Simulation summary

When unstrained PrTiGe (P4/nmm) is measured, a = 4.117, c = 7.872 Å (diffraction). Calculations on praseodymium titanium germanide (PrTiGe) (space group P4/nmm) (biaxial ε∥ = +0.8%, (100) plane) with PBEsol yield a lattice constant c of 7.813 Å, a volumetric mass density of 6.866 g/cm3, an average nearest-neighbor distance ⟨dNN⟩ of 2.793 Å, a minimum first-shell coordination distance d_min of Ti of 2.679 Å, a largest Ti–ligand distance in the first coordination shell of 2.845 Å and an out-of-plane strain ε⊥ for the (100) orientation of -1.903 %. Calculations on InGa5B2P8 (space group R3m) (+1.6% uniaxial strain along [0001], other dimensions held) with PET-OMAD-S (machine-learned potential) yield a strain energy per atom of 2.912 meV per atom and a σ (uniaxial, tension positive) of 3.095 GPa.